DFT (PBEsol) gives Al5HfNi (space group P4/mmm, no. 123) a volume per atom of 15.8 Å3/atom. HISS predicts that Hg2MgTe4Zn (space group R3m, no. 160) has a bulk modulus B_0 of 45 GPa. PET-OMat-S (machine-learned potential) predicts that BaMgSb (space group I4/mmm, no. 139) has a second-order elastic constant C44 of 9.44 GPa, a polycrystalline Poisson's ratio ν (Hill average) of 0.275, a polycrystalline P-wave velocity of 3.322 km s⁻¹, a polycrystalline shear wave velocity of 1.852 km s⁻¹ and a θ_D from elastic constants of 190.2 K. r2SCAN meta-GGA predicts that Pb3Cd2S2Se3 (space group R3m) has a mass density of 7.440 g/cc, a cell parameter a of 4.168 angstrom and a ⟨d_NN⟩ (Cd site, 6-fold coordination) of 2.846 angstrom. DFT (PBEsol) predicts that HfMoC2 (space group R3m) has a volume per atom of 11.2 Å3/atom. r2SCAN+rVV10 gives Co3Ge2Sn (space group P6/mmm, no. 191) a near-Fermi-level density of states (DOS, window half-width ≈ 0.2 eV) of 0.328 states/eV per atom. optB88-vdW gives fct FePt (+3% uniaxial deformation along [100]) a near-Fermi-level density of states (DOS, window half-width ≈ 0.2 eV) of 0.729 states/eV per atom, an average v_F of 4.577 10⁵ m/s, a spin polarization near the Fermi level of -45.83 %, a maximum atom-resolved spin moment of 2.912 Bohr magnetons and a uniaxial stress (+ tensile, − compressive) of 7.184 GPa. Experimentally, FePt (P4/mmm) has an ordered moment of 2.8 μB (for Fe, by neutron diffraction, on a bulk sample). DFT (PBEsol) predicts that HfSi4Ta6Ti (space group Amm2, no. 38) has a bulk modulus B_0 of 207 GPa.